First-principles data

Al2RuCo [Fm-3m, cubic] by r2SCAN meta-GGA => mean atomic volume 12.4 A^3/atom
MoBa2O3F4 [Cc, monoclinic] by r2SCAN meta-GGA => total magnetic moment per atom 0.00 μB/atom
W2Al2Cu3O12 [Pn-3, cubic] by r2SCAN+U => heat of formation -2.06 eV atom⁻¹
CsBa7Ir12O38 [P1, triclinic] by r2SCAN meta-GGA (remark: the magnetic order is undecided) => highest magnetic moment on any atom 0.47 μB, saturation magnetic polarisation Js 0.00 T, Fermi-level spin polarization magnitude 0.00 %
BeZnTe2 (120) [Pmn2_1, orthorhombic] by r2SCAN meta-GGA => γ_surf 0.29 J m-2
NbTaTi4O13 (001) [P2/m, monoclinic], on: cation by r2SCAN meta-GGA => adsorption energy E_ads of H2O on a surface metal or metalloid cation -0.62 eV, adsorption energy E_ads of NH3 on a surface metal or metalloid cation -0.84 eV, H2O adsorption energy minus NH3 adsorption energy on a metal/metalloid cation 0.21 eV
IrHf (111) [Cmcm, orthorhombic] by r2SCAN meta-GGA => γ_surf 1.97 J m-2
dicalcium silicate [R-3, rhombohedral] by r2SCAN meta-GGA => ρ 2.87 g cm⁻³, energy relative to competing phases 82 meV atom⁻¹, E_coh 6.13 eV atom⁻¹; vs experimental value: Ca2SiO4 (phase not stated): density 2.97 g/cm³ (293 K, approximate)
Sn7Sc6Cl32 [P-3, trigonal] by r2SCAN+rVV10 => heat of formation -1.87 eV atom⁻¹
In11CuSi12Se36 [C2, monoclinic] by HSE06+D3 => heat of formation -0.55 eV atom⁻¹
RuNiZr2Si2 (102) [Pmc2_1, orthorhombic], non-spin-polarized by r2SCAN meta-GGA => γ_surf 2.04 J m-2
Zn27Se26 (110) [F-43m, cubic] by r2SCAN meta-GGA => ionisation energy 5.92 eV
Fe13Nb8Si3 [P-3m1, trigonal] by r2SCAN meta-GGA => mean atomic volume 13.5 A^3/atom
Zn2Ni3Ta2Cs4As7 [P-4m2, tetragonal] by r2SCAN+rVV10 => exfoliation energy 9.8 meV/Å²
Cd11Hg5P32 [P1, triclinic] by r2SCAN+rVV10 => ρ 4.84 g cm⁻³, energy relative to competing phases 27 meV atom⁻¹, E_coh 2.86 eV atom⁻¹
Sc8Zr4ReCo2InSi2 [Immm] by r2SCAN meta-GGA => total magnetic moment per atom 0.00 μB/atom
Al2CaAs2 [R-3m, rhombohedral] by r2SCAN+rVV10 => ρ 3.51 g cm⁻³, energy relative to competing phases 34 meV atom⁻¹, E_coh 3.98 eV atom⁻¹
AlInP2 [Pmn2_1, orthorhombic] by HSE06 with spin-orbit coupling where it matters, at 300 K => hole density-of-states effective mass (HSE06) 1.16 m_0
Fe8SnSe18 [P21/c] by r2SCAN+rVV10 => total magnetic moment per atom 0.00 μB/atom
Pd4Tc3 [P6_3/m, hexagonal] by r2SCAN meta-GGA => mean atomic volume 14.5 A^3/atom
Bi11Ba13O36 [P-1, triclinic] by r2SCAN meta-GGA => total magnetic moment per atom 0.00 μB/atom
Nb2Ru2LaSrBa2O12 (001) [P4_2/nnm, tetragonal] by r2SCAN meta-GGA => γ_surf 1.27 J m-2
AlCuNi2 [I4/mmm, tetragonal] by r2SCAN meta-GGA => mean atomic volume 11.2 A^3/atom
SrMgSn2O6 [R3] by r2SCAN+rVV10 => heat of formation -2.40 eV atom⁻¹
Cs2Rb2Ge4Ta2O15 [C2, monoclinic] by r2SCAN meta-GGA => total magnetic moment per atom 0.00 μB/atom
TeO2 [P2/c] by HSE06 hybrid DFT => theoretical smallest direct band-gap energy Eg,dir 3.77 eV; vs experimental value: TeO2 (alpha-TeO2 (paratellurite), P41212): smallest direct gap 3.79 eV (powder, diffuse reflectance spectroscopy)
ZnKP [P6_3/mmc, hexagonal] by HSE06 hybrid DFT => theoretical bandgap energy 1.76 eV
Hf5O2N5 [C2/m, monoclinic] by r2SCAN meta-GGA => B0 255 GPa
FeNi6Si [P4/mmm], (112) surface by r2SCAN meta-GGA => γ_surf 2.15 J m-2
Zn2Ir2Ni6Sr5NaSi2 [P-3m1, trigonal] by r2SCAN+rVV10 => heat of formation -0.30 eV atom⁻¹
TiMn2Sr6Ge3O18 [P3m1, trigonal] by r2SCAN meta-GGA => ρ 5.92 g cm⁻³, energy relative to competing phases 46 meV atom⁻¹, E_coh 5.49 eV atom⁻¹
ZrTl2S3 [P2_1/m, monoclinic] by the study of doping limits (r2SCAN+rVV10, against HSE06's band edges) => n-type dopability limit below the conduction-band minimum (CBM) -0.08 eV, p-type Fermi-level pinning energy above the valence-band maximum -0.42 eV